PBEsol gives RhAlCu6 (space group P4/mmm) an atomic volume of 12.0 Å3/atom.
LDA gives NiPt$_2$Mo (space group P4/mmm) (remark: doubtful) a ΔE$_f$ of -0.10 eV atom⁻¹.
MACE-MPA-0 (machine-learned potential) gives SnAg$_2$Sb (space group R3m) a min. optical phonon freq. at Γ (imag. as negative) of 73.20 1/cm.
WC predicts that LiMg$_2$ (space group C2/c) has a calculated energy band gap of 0.00 eV.
EAM (force field) gives Ni$_3$Ti (space group Fmmm) an atomic volume of 12.2 Å3/atom. As measured, Ni3Ti (P63/mmc) has a volume of 11.67 Å³/atom (diffraction).
r2SCAN gives Zn$_2$RuLa$_3$ (space group P4/mmm) (remark: without LO-TO splitting) a highest phonon wavenumber at q = 0 (without LO–TO splitting) of 129 1/cm.
MS0 predicts that GaMoNbTi (space group P4mm) has a ΔE$_f$ of -0.37 eV atom⁻¹.
TASK gives SnSr$_2$Te$_3$ (space group Immm) a m$_e$* of 0.15 m₀.
HSE06+D3 gives HfSeHI (space group Cm) a calculated energy band gap of 2.52 eV.
LDA gives AuPt$_6$Sb (space group Fm$\bar{3}$m) a D(E) averaged from about 0.2 eV below to about 0.2 eV above E$_F$ of 0.869 states/eV per atom.
PET-OMAD-S (machine-learned potential) gives Al$_2$In$_3$P$_4$As (space group Imm2) a G$_{VRH}$ of 32.59 GPa, a Hill-averaged Young's modulus of 84.52 GPa, a ν$_H$ of 0.297, an empirically estimated Vickers hardness of 4.921 GPa, a longitudinal wave speed c$_L$ in a polycrystal of 5.200 km/s and a polycrystalline transverse sound velocity of 2.795 km/s.
LDA predicts that high-temperature hexagonal barium monoaluminate has a ΔE$_f$ of -3.42 eV atom⁻¹. Measurements on BaAl2O4 (P63) find a formation enthalpy of -2324 kJ/mol (298 K, Kubaschewski's thermochemical tables).
r2SCAN gives Al$_6$RhGe$_2$ (space group P$\bar{6}$2m) an atomic volume of 16.4 Å3/atom.
PBEsol predicts that PdRb$_2$As$_2$ (space group Cmcm) has a ΔE$_f$ of -0.49 eV atom⁻¹.
MGGAC gives Bi2S2Se (space group C2/m) a calculated energy band gap of 1.48 eV.
rMS-RPBEl gives silver aluminum diselenide (space group R$\bar{3}$m) an atomic volume of 20.3 Å3/atom. In the lab, AgAlSe2 (I-42d) shows a volume of 23.83 Å³/atom (diffraction).
PBEsol gives In$_4$NP$_2$Sb (space group P3m1) an atomic volume of 24.7 Å3/atom.
PBEsol predicts that Pb$_2$SeTe (space group Pmm2) has a min. optical phonon freq. at Γ (imag. as negative) of -28.05 1/cm.
LDA predicts that Au$_2$RbCs$_3$P$_2$ (space group Pm) has a m$_e$* of 0.32 m₀.
LDA gives PbB2Se2S2 (space group C2) (remark: doubtful) a m$_e$* of 0.32 m₀.
optB88-vdW gives palladium diselenide (space group P2$_1$/c) ((001) in-plane biaxial strain of +1%) an atomic volume of 22.6 Å3/atom. In the lab, unstrained PdSe2 (Pbca) shows a volume of 21.20 Å³/atom (diffraction).
HSE06+D3(BJ) gives α-Bi$_2$SeO$_5$ ((001) in-plane biaxial strain of +4.5%) a calculated energy band gap of 4.18 eV.
r2SCAN predicts that AgK$_3$C$_4$N$_4$ (space group R3c) (remark: without LO-TO splitting) has a highest phonon wavenumber at q = 0 (without LO–TO splitting) of 2154 1/cm.
optB88-vdW predicts that AgLaO (space group P4/nmm) has an atomic volume of 21.2 Å3/atom.
HSE06+BSE gives CdMgCa$_2$O$_4$ (space group Cmmm) an index of refraction at 589 nm (excitons included) of 2.131.
HSE06 predicts that PdPtTa$_2$ (space group Cmmm) ((001) in-plane biaxial strain of +1%) has a D(E) averaged from about 0.2 eV below to about 0.2 eV above E$_F$ of 0.485 states/eV per atom, a mean magnitude of the group velocity on the Fermi surface of 6.560 10⁵ m/s and a ⟨σ$_∥$⟩ (tension positive) of 5.149 GPa.
r2SCAN gives Ge5SSe2Te2 (space group R3m) (+2% biaxial strain in the (0001) plane) a ΔE vs. the undeformed cell of 5.542 meV/atom and a ⟨σ$_∥$⟩ (tension positive) of 1.802 GPa.
HISS gives ZrAgYS$_4$ (space group Imma) a calculated energy band gap of 1.89 eV.
HISS gives La2Ni2SiP (space group P-6m2) a D(E) averaged from about 0.2 eV below to about 0.2 eV above E$_F$ of 0.304 states/eV per atom.
LDA gives CoMnZrGe (space group F$\bar{4}$3m) a calculated energy band gap of 0.00 eV.
LDA+SOC predicts that Cd$_2$Pt (space group Fm$\bar{3}$m) has a min. optical phonon freq. at Γ (imag. as negative) of 131.1 1/cm.
rMS-RPBEl predicts that CdNi$_2$Sc$_3$ (space group P4/mmm) has a D(E) averaged from about 0.2 eV below to about 0.2 eV above E$_F$ of 0.689 states/eV per atom.